Simulation summary

## bowieite (Rh2S3)
GGA-PBE results
volume: 16 Å³ per atom
observed: volume 15.54 Å³/atom (diffraction)

## C15 ScIr2 in Fd-3m
DFT-LDA results
volume: 16 Å³ per atom
observed: volume 16.53 Å³/atom (diffraction)